First-principles data

| formula | symmetry | method | result | experimental value |
|---|---|---|---|---|
| BaMg2Pt | Cmcm, #63 | PBE | bulk elastic modulus 36 GPa | - |
| Eu2HF3 | P21/m, #11 | r2SCAN+U, with Eu²⁺ and U = 5 eV | position of the lowest unoccupied 4f level (r2SCAN+U) 12.6 eV; uppermost filled 4f level position calculated with r2SCAN + Hubbard U 1.8 eV | - |
| RbOH | I4/m | r2SCAN | formation energy per atom -1.38 eV atom⁻¹ | RbOH (P21/m): formation enthalpy = -418 kJ/mol, or -1.44 eV/atom (298.15 K) |
| Ba3Ca2Cl9 | I-4m2, #119 | r2SCAN+rVV10 | theoretical density 3.10 g/cm3; cohesive energy 4.38 eV atom⁻¹; D(E_F) 0.029 per eV per atom | - |
| LiScSi | F-43m | r2SCAN | formation energy per atom -0.44 eV atom⁻¹ | - |
| AlBO3 (aluminium orthoborate) | C2/c, #15 | PBE | bulk elastic modulus 238 GPa | AlBO3 (R-3c): bulk modulus = 207.2 GPa (synchrotron powder XRD in a diamond anvil cell at room temperature) |
| MgPtGe | F-43m, #216 | r2SCAN | formation energy per atom -0.61 eV atom⁻¹ | - |
| ordered In0.5Al0.5N | I-42d, #122 | HSE06 | computed E_g (direct) 2.54 eV | In0.5Al0.5N (alloy, wurtzite, P63mc): optical gap = 2.56 eV (film, sputtered on sapphire, degenerate n-type 10^20-10^21 cm-3, Burstein-Moss shifted) |
| Tm4Nb2O11 | P-1 | PBE | formation energy per atom -3.29 eV atom⁻¹ | - |
| NaMgSb | P4/nmm, #129 | rev-vdW-DF2 | net magnetic moment μ 0.00 μB/atom | - |
| Na2LiVH6 | P21/c, #14 | r2SCAN | formation energy per atom -0.23 eV atom⁻¹ | - |
| ReGaSi | P4/nmm, #129 | PBE | mean atomic volume 13.9 A^3/atom | - |